{"formula": "Ag2CdGeTe3Se", "sg": "Cm", "xc": "r2SCAN+rVV10", "volume [Å³ per atom]": 30.1}
{"formula": "Rb2PbGe", "sg": "C2", "xc": "r2SCAN+rVV10", "volume [Å³ per atom]": 39.6}
{"formula": "LiAgTiO3", "sg": "C2/m", "xc": "HSE06 hybrid DFT", "volume [Å³ per atom]": 11.1}
{"formula": "HgGaAsBr2", "sg": "Fddd", "xc": "r2SCAN+rVV10", "volume [Å³ per atom]": 28.4}
{"formula": "Sc4Zr2Tc3Al3", "sg": "P-3m1", "xc": "r2SCAN meta-GGA", "volume [Å³ per atom]": 18.1}
{"formula": "AgCdSbSe4", "sg": "I-4", "xc": "r2SCAN+rVV10", "volume [Å³ per atom]": 27.2}
{"formula": "Sb2TeSe2", "sg": "R3m", "xc": "rev-vdW-DF2", "volume [Å³ per atom]": 29.0, "experiment": "volume = 28.79 Å³/atom (diffraction)"}
{"formula": "lithium strontium orthophosphate", "sg": "P31c", "xc": "r2SCAN meta-GGA", "volume [Å³ per atom]": 12.6}
{"formula": "BaSrAuSb", "sg": "P4/nmm", "xc": "r2SCANh", "volume [Å³ per atom]": 32.9}
{"formula": "Pr22ThOs7Tl4", "sg": "Cmc21", "xc": "r2SCAN meta-GGA", "volume [Å³ per atom]": 29.6}
{"formula": "SmInS3", "sg": "Pnma", "xc": "HSE06+D3", "volume [Å³ per atom]": 21.1}
{"formula": "ordered In0.5Ga2.5N2", "sg": "P3m1", "xc": "r2SCAN meta-GGA", "volume [Å³ per atom]": 13.6}